With DFT-PBEsol, we obtain for the (0 0 1) FeNi surface (P4/mmm) (L1₀ ordered, 17.7 Å slab, 1×1 in-plane cell, relaxed, split between planes 1.77 Å apart, Ni outermost on one side and Fe outermost on the other) a work function Φ (on the side cut with Ni outermost) of 4.72 eV and a work function Φ (on the side cut with Fe outermost) of 4.84 eV.

Calculations on the (4 3 -1) surface of WSi2 (C11b structure, unreconstructed, vicinal to (110), third lowest-energy edge termination in PBEsol at midway chemical potentials, whose least coordinated atom is W with 5 neighbours, with 1 fewer Si atom per period than the crystal and its terraces would have) with LDA on rescaled PBEsol geometries (remark: not checked against measurements) yield a work function Φ of 4.36 eV.

Calculations on (100) cleavage through a layer of substitutional Mg on Cu sites in Cu (Fm-3m) (Γ_Mg = 3.92 nm⁻² (1 per 4 primitive 2D cells), cell charge q = 0, cut between atomic planes spaced by 1.79 Å, post-cleavage state with Mg on the geometry-optimized surface) with DFT-r2SCAN yield a work function Φ (of the face with Mg) of 4.00 eV.

With DFT-PBEsol, we obtain for the (1 5 3) TiN surface (Fm-3m) (unreconstructed step, vicinal (111) with Ti-terminated terraces, lowest-energy edge in PBEsol at midway chemical potentials, least-coordinated atom Ti (3 neighbours), 1 extra N atom per period compared with bulk and terraces) (remark: not checked against measurements) a work function Φ of 3.26 eV. Measurements on TiN (Fm-3m) find a work function of 4.6 eV.

With DFT-r2SCAN, we obtain for (100) cleavage through a layer of substitutional Nb on Mo sites in Mo (Im-3m) (Γ_Nb = 2.52 nm⁻² (1 per 4 primitive 2D cells), cell charge q = 0, cut between atomic planes spaced by 1.58 Å, post-cleavage state with Nb on the geometry-optimized surface) (remark: may be of another magnetic state; r2SCAN probably overstates the clean faces' magnetism) a work function Φ (of the face with Nb) of 3.90 eV.

With r2SCAN+rVV10, we obtain for Ir-doped Al(111) with 0.25 ML Ir substituted in the surface layer (remark: the added element's arrangement is assumed) a work function Φ of 4.21 eV.

With LDA on rescaled PBEsol geometries, we obtain for the (3 3 5) Pt surface (Fm-3m) (vicinal to (111), no surface reconstruction) (remark: not checked against measurements) a work function Φ of 5.94 eV. In the lab, Pt (Fm-3m) shows a work function of 5.32 eV (effective work function).

With DFT-r2SCAN, we obtain for the (2 1 1) Nb surface (Im-3m) (16.2 Å thick slab, relaxed (1×1) surface, cleaved between atomic layers 1.35 Å apart) (remark: r2SCAN probably overstates the clean faces' magnetism) a work function Φ of 3.81 eV. As measured, the (211) surface of Nb (Im-3m) has a work function of 4.45 eV ((211) face).

Calculations on cleavage through a sheet of interstitial B in the (0001) plane of Co (P63/mmc) (4.78 B per nm² or 1 per 4 primitive cells of the plane, neutral cell, cut between atomic planes 1.98 Å apart, with B on the relaxed surface after cleaving) with DFT-PBEsol yield a work function Φ (of the face with B) of 4.65 eV.

With DFT-r2SCAN, we obtain for (111) cleavage through a layer of substitutional Se on Si sites in CoSi2 (Fm-3m) (CaF2-type structure, Se areal density 2.05 nm⁻² or 1 per 4 in-plane primitive cells, neutral supercell, cut between layers spaced 1.53 Å, Si outermost on both faces, Se residing on the relaxed cleaved surface) a work function Φ (of the face with Se) of 4.86 eV.

Calculations on the (243) surface of Ni (Fm-3m) (unreconstructed, vicinal to (111)) with DFT-PBEsol (remark: not checked against measurements) yield a work function Φ of 4.85 eV. When Ni (Fm-3m) is measured, the work function is 5.2 eV (typical value).